Within DFT-PBEsol, Cr substituting for Ta in Zn3Ta2O8 (C2/c) (1 in 4) (remark: doubtful) is found to have a computed widest DOS gap near the Fermi level E<sub>F</sub> of 1.002 eV. When undoped Zn3Ta2O8 (C2/c) is measured, the band gap is 4.5 eV (powder, UV-Vis diffuse reflectance).
The (100) surface plane of AgNa<sub>2</sub>O<sub>4</sub>P (I-42m) (4.8 Å thick layer) was studied in DFT-HSE06, where its VBM depth below vacuum equals 6.12 eV.
A Na<sub>Ag</sub><sup>×</sup> center in AgF<sub>2</sub>Na (P6<sub>3</sub>/mmc) (32-atom host supercell, chemical potentials taken from the elemental phases) was studied in WC (remark: doubtful: it includes the strain energy of another functional's geometry), where its E<sub>form</sub> equals -3.49 eV.
A Pb<sub>Ga</sub> center (next to 3 Pd, 2 Pt and 6 Ti) in Ga<sub>2</sub>PdPtTi<sub>2</sub> (P-6m2) (1/12 substitution) was studied in OFR2 (remark: doubtful: it includes the strain energy of another functional's geometry), where its substitution energy equals 1.55 eV.
Within DFT (LDA), θ-CuGa2 (P4/mmm) is found to have an enthalpy of formation of -0.11 eV per atom.
A Te<sub>Sc</sub><sup>×</sup> center (site 2 of 3) in SbSc<sub>5</sub>Te<sub>5</sub> (P-1) (periodic cell with 33 atoms) was studied in DFT-PBEsol, where its density of electronic states g(E) within roughly 0.4 eV on either side of the Fermi level equals 0.328 states/eV per atom.
Within PET-OMAD-S (machine-learned potential), CaLa<sub>2</sub>Pd<sub>2</sub> (P4/mbm) is found to have an average volume per atom of 26.2 Å3/atom.
As<sub>2</sub>Ba<sub>2</sub>Mg (Cmc2<sub>1</sub>) was studied in MACE-MPA-0 (machine-learned potential), where its bulk modulus B<sub>0</sub> equals 33 GPa.
sillimanite (Al2SiO5) (Pnma) was studied in optB86b-vdW (remark: doubtful: it includes the strain energy of another functional's geometry), where its enthalpy of formation equals -3.15 eV per atom. When it is measured, the formation enthalpy is -2586.1 kJ/mol (sillimanite, 298.15 K).
The (100) surface plane of ScTeY (P4/nmm) (12.6 Å thick layer) was studied in DFT-HSE06, where its computed VBM–CBM gap equals 0.00 eV.
Within LAK, a Te<sub>Se</sub> center in Pd<sub>3</sub>Se<sub>2</sub>Tl<sub>2</sub> (R-3m) (1/8 substitution) is found to have a density of electronic states g(E) within roughly 0.4 eV on either side of the Fermi level of 0.500 states/eV per atom.
AlMgY (P-62m) was studied in DFT-r2SCAN, where its lattice parameter along the a axis equals 7.359 Å, its lattice parameter c equals 4.553 Å, its density equals 3.271 g cm⁻³, its mean nearest-neighbor separation equals 2.957 Å and its shortest interatomic distance d<sub>min</sub> equals 2.854 Å.
Ni substituting for Ir in Ru2IrCo (P-6m2) (12.5% Ni) was studied in DFT-PBEsol, where its density of electronic states g(E) within roughly 0.4 eV on either side of the Fermi level equals 1.111 states/eV per atom, its spin polarisation of the electronic states near the Fermi level equals 0.74 %, its total spin magnetic moment of the cell equals 6.839 Bohr magnetons and its largest atomic spin magnetic moment equals 0.944 Bohr magnetons.
Within PET-OMat-S (machine-learned potential), Au<sub>3</sub>Co<sub>2</sub>Hf<sub>3</sub> (P-62m) is found to have a second-order elastic constant C<sub>44</sub> of 56.13 GPa, a Poisson's ratio (Voigt–Reuss–Hill average) of 0.328, a polycrystalline P-wave velocity of 3.888 km s⁻¹, a shear sound speed (polycrystalline) of 1.967 km s⁻¹ and a Debye temperature derived from elastic moduli of 255.1 K.
Within DFT (LDA), the (110) surface plane of FeZr<sub>3</sub> (P4/mmm) (4.5 Å thick layer) is found to have a density of electronic states g(E) within roughly 0.2 eV on either side of the Fermi level of 1.402 states/eV per atom.
A Sn<sub>Ga</sub> center in AgCd<sub>2</sub>GaTe<sub>4</sub> (I-42m) (1/4 substitution) was studied in DFT-r2SCAN, where its substitution energy equals 1.17 eV.
Within DFT-PBEsol, a V<sub>Y</sub><sup>×</sup> center in K<sub>2</sub>SbTe<sub>4</sub>Y (P2/m) (32-atom host supercell, chemical potentials taken from the elemental phases) is found to have an E<sub>form</sub> of 6.81 eV.
KLiSe (P4/nmm) was studied in vdW-DF2, where its second-order elastic constant C<sub>44</sub> equals 13.24 GPa, its Poisson's ratio (Voigt–Reuss–Hill average) equals 0.246, its polycrystalline P-wave velocity equals 4.071 km s⁻¹, its shear sound speed (polycrystalline) equals 2.364 km s⁻¹ and its Debye temperature derived from elastic moduli equals 264.7 K.
Within DFT-PBEsol, a V<sub>In</sub><sup>×</sup> center (site 1 of 3) in In<sub>5</sub>Sc<sub>3</sub> (Cmmm) (32-atom host supercell, Sc-rich regime) is found to have an E<sub>form</sub> of 0.40 eV.
Within HSE06+D3, a sheet of HfSe2 (R-3m) (2 layers) is found to have a cleavage energy of 0.23 J m⁻².
Within DFT-PBEsol, Cu<sub>2</sub>MgO<sub>4</sub> (Imma) is found to have a lattice parameter along the a axis of 5.809 Å, a b-axis length of 5.848 Å and a lattice parameter c of 8.206 Å.
Within DFT-r2SCAN, Be<sub>4</sub>O<sub>3</sub>S (Imma) is found to have an effective mass of electrons of 0.55 m_0.
Within DFT-r2SCAN, As substituting for Ge (9-fold site) in Sc3Ni4Ge4 (Immm) (1 in 12) is found to have a substitution energy of -0.80 eV.
BrF<sub>4</sub>K (I4/mcm) was studied in DFT-HSE06, where its computed widest DOS gap near the Fermi level E<sub>F</sub> equals 5.287 eV and its computed gap between the highest occupied and lowest unoccupied levels equals 5.287 eV.
Ga<sub>2</sub>Mg<sub>6</sub>Pt (P-62m) was studied in DFT-PBEsol (remark: doubtful), where its density of electronic states g(E) within roughly 0.2 eV on either side of the Fermi level equals 0.340 states/eV per atom.
Cd3Hg5Be2S2Te8 (Pm) was studied in DFT-HSE06, where its effective mass of electrons equals 0.08 m_0.
Within BLYP, As substituting for S in Hg3STe2 (I-4m2) (1 in 5) (remark: doubtful) is found to have a total spin magnetic moment of the cell of 0.489 Bohr magnetons and a largest atomic spin magnetic moment of 0.138 Bohr magnetons.
Within DFT-PBEsol, a Mo<sub>Sc</sub> center in N<sub>2</sub>ScZr (P4/mmm) (1/8 substitution) is found to have a density of electronic states g(E) within roughly 0.4 eV on either side of the Fermi level of 0.273 states/eV per atom.
Within PBEsol+D3(BJ), Hg3Zn12S3As2Se10 (Cm) (close pair) (remark: doubtful: it includes the strain energy of another functional's geometry) is found to have an E<sub>int</sub> of the pair (< 0 for attraction) of -0.201 eV.
Within DFT (LDA), MnNiS4 (C2/m) is found to have a density of electronic states g(E) within roughly 0.2 eV on either side of the Fermi level of 0.503 states/eV per atom, a spin polarisation of the electronic states near the Fermi level of -16.59 % and a largest atomic spin magnetic moment of 2.474 Bohr magnetons.
The (0001) surface of Ca3InN3 (P63/m) (10.0 Å film) was studied in DFT-HSE06, where its computed VBM–CBM gap equals 1.71 eV.
MgS (Cm) was studied in DFT-PBEsol, where its hole effective mass (harmonic mean over directions) equals 0.714 m_0.